DFT results

Within PBEsol, Al₅InP₆ (Pmm2, orthorhombic) is found to have a volume of 21 Å³ per atom.

AlGa₃In₂Sb₆ (P3m1, trigonal) (under biaxial strain of +1% in the (0001) plane) was studied in rev-vdW-DF2, where its volume equals 32 Å³ per atom.

Ag2CdGeSe4 (Aem2) was studied in PBE+D3(BJ), where its volume equals 26 Å³ per atom.

Within r²SCAN, niobium(V) oxide (Pbam, orthorhombic) (uniaxial [010] strain of -0.5%) is found to have a volume of 17 Å³ per atom. Experimentally, unstrained Nb2O5 (C2/c) has a volume of 11.91 Å³/atom (diffraction).

B2 RuTa (Pm-3m, cubic) was studied in AM05, where its volume equals 15 Å³ per atom. Experiment gives it a volume of 16.19 Å³/atom (diffraction).

Within PBE, CrTe₃Zn₂ (Imm2, orthorhombic) (external pressure of 6 GPa) is found to have a volume of 27 Å³ per atom.

CoNiV₆ (Pm-3, cubic) was studied in r²SCAN, where its volume equals 12 Å³ per atom.

Within PBE, Au₂Br₂ClNa (P3m1, trigonal) (external pressure of 0.5 GPa) is found to have a volume of 24 Å³ per atom.